Calculated properties

* YSe2 (yttrium diselenide) [C2/m, No. 12]: hybrid DFT (HSE06) computed least direct gap 2.19 eV
* LaHo3S6 (lanthanum holmium sulfide) [P21/m, No. 11]: hybrid DFT (HSE06) (remark: 4f levels left out) computed least direct gap 1.82 eV, computed band gap with spin-orbit coupling 1.80 eV
* Ca2P2Se6 [R-3, No. 148]: hybrid DFT (HSE06) computed least direct gap 3.27 eV
* MgCd2S3 [Cmc21]: hybrid DFT (HSE06) computed least direct gap 2.93 eV, density 3.90 g/cm³, energy above competing phases 5 meV/atom
* Rb2Te3 (rubidium telluride) [Pnma, No. 62]: HSEsol computed least direct gap 1.56 eV, density 4.65 g/cm³, energy above competing phases -28 meV/atom
* Na2InAlTe4 [I-42m]: hybrid DFT (HSE06) computed least direct gap 1.77 eV, density 4.77 g/cm³, energy above competing phases 18 meV/atom
* BaCuFTe [P4/nmm, No. 129]: hybrid DFT (HSE06) computed least direct gap 1.89 eV [lab value: band gap 2.3 eV]
* LiCuIn2Se4 (lithium copper indium selenide) [I-4, No. 82]: hybrid DFT (HSE06) computed least direct gap 1.56 eV [lab value: LiCuIn2Se4 (alloy, I-42d): band gap 1.5 eV]
* La2O2Te [I4/mmm]: hybrid DFT (HSE06) computed least direct gap 3.05 eV, computed band gap with spin-orbit coupling 2.58 eV
* CuGa2AsTe2 [I-4m2]: hybrid DFT (HSE06) computed least direct gap 0.87 eV, computed band gap with spin-orbit coupling 0.67 eV
* Hg4ZnSe5 [R3m]: hybrid DFT (HSE06) computed least direct gap 0.11 eV
* Y3MoO6 (yttrium molybdenum oxide) [R-3, No. 148]: hybrid DFT (HSE06) computed least direct gap 3.24 eV, computed band gap with spin-orbit coupling 3.17 eV, density 5.43 g/cm³, energy above competing phases 50 meV/atom
* AgNO3 (silver(I) nitrate) [R3m, No. 160]: r2SCANh computed least direct gap 3.82 eV, computed band gap with spin-orbit coupling 3.10 eV, density 4.61 g/cm³, energy above competing phases 21 meV/atom [lab value: AgNO3 (orthorhombic, Pbca): density 4352 kg/m³ (293 K)]
* KZn4P3 (potassium zinc phosphide) [R-3m, No. 166]: hybrid DFT (HSE06) computed least direct gap 1.42 eV
* Bi4O7 (bismuth oxide) [P-1, No. 2]: hybrid DFT (HSE06) computed least direct gap 2.28 eV [lab value: band gap 1.82 eV (powder, UV-vis diffuse reflectance)]
* CdSe (cadmium selenide) [P3221, No. 154]: HSE06+D3 computed least direct gap 1.52 eV, density 6.73 g/cm³, energy above competing phases 57 meV/atom [lab value: CdSe (cadmoselite, wurtzite type, P63mc): density 5.66 g/cm³ (X-ray density); CdSe (hexagonal, P63mc): band gap 1.74 eV]